crystal	symmetry	case	theory	remark	top optical phonon [cm-1]	lab value
WNi	Pm-3m	-	PET-OMat-S (machine-learned potential)	without LO-TO splitting	46	-
Nb1 Ru1 Si1	F-43m	-	GGA-PBEsol	without LO-TO splitting	268	-
YSc2InN4	Cmmm	-	GGA-PBEsol	without LO-TO splitting	621	-
Al1 B2 N2 P1	P3m1	-	PET-OMat-S (machine-learned potential)	without LO-TO splitting	1040	-
Nb2 Ta1 W1	Fm-3m	-	r²SCAN	without LO-TO splitting	218	-
fluorite-type cobalt disilicide	-	under 20 GPa	GFN1-xTB (tight binding)	without LO-TO splitting	424	-
hexagonal vanadium diboride	-	-	r²SCAN	without LO-TO splitting	936	-
Li1 S2 Y1	R-3m	-	GGA-PBEsol	without LO-TO splitting	309	-
LiBaF3	Pm-3m	+1% uniaxial strain along [001]	GGA-PBEsol	without LO-TO splitting	402	-
calcium silicofluoride	Fm-3m	-	PET-MAD-S 1.6 (machine-learned potential)	without LO-TO splitting	712	-
Ag1 Al3 Pt1 Rh1	P4mm	-	GGA-PBEsol	without LO-TO splitting	352	-
beta-PdCu	-	-1% uniaxial deformation along [110]	MACE-MPA-0 (machine-learned potential)	without LO-TO splitting	200	-
hexagonal zinc telluride	P6₃mc	under 6 GPa	GGA-PBEsol	without LO-TO splitting	214	ZnTe (F-43m) at ambient pressure: highest zone-centre phonon = 176.8 cm⁻¹ (inelastic neutron scattering at room temperature)
α-quartz SiO2	P3121	at 8 GPa	GGA-PBEsol	without LO-TO splitting	1122	SiO2 (P3221) at ambient pressure: highest zone-centre phonon = 1157 cm⁻¹ (1.5 K, infrared reflectivity fit)
NaNCO	R3m	at 8 GPa	GGA-PBEsol	without LO-TO splitting	2350	-
Ba1 Mg2 Sb2	P-3m1	-	PET-OMAD-S (machine-learned potential)	without LO-TO splitting	230	-